1. ordered Zr0.25Ti0.75O2 (space group C222, No. 21), uniaxially strained by +3% along [001]: DFT (r2SCAN) calculated minimum direct band gap 2.553 eV
2. cubic Cu2Se (space group Fm-3m): PBEsol0 (remark: doubtful: the run may have ended in a false, metastable or unconverged electronic or spin state) calculated minimum direct band gap 0.580 eV; vs expt.: band gap = 1.2 eV (fluorite, 300 K, direct, uncertain)
3. ordered GeTe0.5Se0.5 (space group Pmc2_1, No. 26), biaxial ε_∥ = +2.4%, (001) plane: rVV10 calculated minimum direct band gap 0.675 eV
4. In3P2As (space group Imm2, No. 44): hybrid DFT (HSE06) calculated minimum direct band gap 1.118 eV
5. titanium orthosilicate (space group Cmmm, No. 65), uniaxially strained by +3% along [001]: GW (G0W0 from PBE) calculated minimum direct band gap 2.860 eV
6. anatase TiO2 (space group I41/amd), +2% uniaxial strain along [110], other dimensions held: DFT (PBEsol) calculated minimum direct band gap 2.390 eV; vs expt.: unstrained TiO2 (anatase, I41/amd): smallest direct gap = 3.98 eV (experiment quoted from earlier work)
7. Bi2SbTe3 (space group P3m1, No. 156), +2% biaxial strain in (0001), no Poisson relaxation: PBE+D3(BJ) (remark: doubtful: the gap is so narrow that the bands may be crossed or inverted) calculated minimum direct band gap 0.134 eV
8. ordered Al0.5Ga0.5N (space group P3m1, No. 156): hybrid DFT (HSE06) calculated minimum direct band gap 4.012 eV
9. hexagonal yttrium oxysulphide, biaxial ε_∥ = -1%, (11-20) plane: DFT-LDA calculated minimum direct band gap 3.153 eV
10. nickel dioxide (space group Fd-3m, No. 227), biaxial ε_∥ = -3%, (001) plane: DFT (PBE) calculated minimum direct band gap 1.165 eV
11. ScAlIn2N4 (space group P2/m): DFT (PBEsol) calculated minimum direct band gap 1.434 eV
12. Sn3GeSi2N8 (space group Pm), +3% biaxial strain in the (001) plane: HSE06@PBE calculated minimum direct band gap 2.541 eV
13. glaserite-type K3NaSe2O8 (space group P-3m1, No. 164), uniaxially strained by -1.5% along [1-100]: HSE06@PBE calculated minimum direct band gap 5.990 eV
14. TaVO5 (space group P2_1/m, No. 11): DFT (PBE) calculated minimum direct band gap 1.704 eV
15. calcium hafnate (space group Pm-3m, No. 221), at the lattice parameters of SrHfO3: HSE06@PBE calculated minimum direct band gap 5.631 eV
16. CaMg2Sb2 (space group P-3m1, No. 164): RPBE calculated minimum direct band gap 1.383 eV